* tetragonal RbMn4As3 (space group P4/mmm): HSE06 computed least direct gap 1.17 eV
* hexagonal YHTe (space group P-6m2): r2SCAN+rVV10 formation energy -1.37 eV per atom
* LaCu3Ga4O12 (space group Im-3): r2SCAN energy above competing phases 17 meV/atom
* monoclinic KAuO2 (space group C2/c): r2SCAN density 5.57 g/cm³, energy above competing phases 15 meV/atom, cohesive energy 3.36 eV/atom; vs experiment: KAuO2 (Pmmm): density = 7.06 g/cm³ (X-ray powder diffraction)
* orthorhombic MgCuAs (space group Pnma): r2SCAN volume 16.3 Å³ per atom; vs experiment: volume = 16.40 Å³/atom (diffraction)
* cubic MnCoH3 (space group Pm-3m): r2SCAN formation energy -0.02 eV per atom
* trigonal KBaTa2S6 (space group P-3m1): r2SCAN computed band gap 0.00 eV
* beta-MnGa2S4: r2SCAN density 3.47 g/cm³, energy above competing phases 5 meV/atom, cohesive energy 3.87 eV/atom; vs experiment: density = 3.54 g/cm³ (β, quenched from 950-1000 C, X-ray density)